Calculated properties

Formula; Symmetry; System; Theory; Remark; Result; measured
Mg2PN3; Cmc21, no. 36; Co(P), 1/6 substitution; DSH; doubtful; theoretical widest band gap in the vicinity of the Fermi level 3.380 eV; undoped Mg2PN3 (Cmc21): optical gap = 5.0 eV (at an unstated temperature, by diffuse reflectance spectroscopy)
SnPbS2; C2/m, no. 12; V(S)× (site 3 of 4), cell size N_atoms = 48; HSE06; doubtful: the cells may differ in a second way, such as a distortion that only some of them made, so their differences needn't come from the stated change; "theoretical widest band gap in the vicinity of the Fermi level 0.528 eV; theoretical E_gap (HOMO-LUMO) 0.528 eV"; undoped SnPbS2 (Pnma): optical gap = 1.05 eV
ZrHfSSe3; P3m1, no. 156; -; PBEsol0; -; "theoretical widest band gap in the vicinity of the Fermi level 1.583 eV; theoretical E_gap (HOMO-LUMO) 1.583 eV"; -
ordered SiS1.5Se0.5; Cm, no. 8; -; mBJ; -; "theoretical widest band gap in the vicinity of the Fermi level 3.646 eV; theoretical E_gap (HOMO-LUMO) 3.646 eV"; -
AcNa2RbI6; R3, no. 146; V(Na)× (site 2 of 2), cell size N_atoms = 30; PBEsol; -; "theoretical widest band gap in the vicinity of the Fermi level 3.866 eV; theoretical E_gap (HOMO-LUMO) 0.000 eV"; -
Ga3InTe3Se; P3m1, no. 156; As(Se), 1/4 substitution; CAM-B3LYP; -; "theoretical widest band gap in the vicinity of the Fermi level 1.258 eV; theoretical E_gap (HOMO-LUMO) 0.000 eV"; -
In4GaAlN6; R3; -; DD-r2SCANH; -; "theoretical widest band gap in the vicinity of the Fermi level 1.685 eV; theoretical E_gap (HOMO-LUMO) 1.685 eV"; -
Ag2CaSe2; P-3m1, no. 164; Cd(Ag), 1/12 substitution; HSE06; -; "theoretical widest band gap in the vicinity of the Fermi level 1.241 eV; theoretical E_gap (HOMO-LUMO) 0.000 eV"; -
ordered In0.625Al0.375As; Pm, no. 6; -; TASK; -; "theoretical widest band gap in the vicinity of the Fermi level 1.567 eV; theoretical E_gap (HOMO-LUMO) 1.567 eV"; -
MgBrAt; C2/m, no. 12; Al(Mg), 1/12 substitution; DSH; doubtful; theoretical widest band gap in the vicinity of the Fermi level 1.833 eV; -
Cd2InSbO6; R3; -; HSE06; -; "theoretical widest band gap in the vicinity of the Fermi level 2.403 eV; theoretical E_gap (HOMO-LUMO) 2.403 eV"; -
Ag4HgGe2S7; Cc; Au substituting for Ag (site 2 of 4), 1 in 8; PBEsol; -; "theoretical widest band gap in the vicinity of the Fermi level 0.702 eV; theoretical E_gap (HOMO-LUMO) 0.702 eV"; -
Hg3As2Cl2; P-1, no. 2; Br(Cl), 1/10 substitution; CAM-B3LYP; -; "theoretical widest band gap in the vicinity of the Fermi level 4.161 eV; theoretical E_gap (HOMO-LUMO) 4.161 eV"; -
Al4PAs2Sb; Amm2, no. 38; P(Al)× (next to 2 As and 2 P), cell size N_atoms = 32; HISS+SOC; -; "theoretical widest band gap in the vicinity of the Fermi level 0.841 eV; theoretical E_gap (HOMO-LUMO) 0.841 eV"; -
AlGa3In4N8; Cmm2, no. 35; -; r2SCAN0; -; "theoretical widest band gap in the vicinity of the Fermi level 2.734 eV; theoretical E_gap (HOMO-LUMO) 2.734 eV"; -
FrRb2Br3; P-3m1; -; N12; -; "theoretical widest band gap in the vicinity of the Fermi level 4.121 eV; theoretical E_gap (HOMO-LUMO) 4.121 eV"; -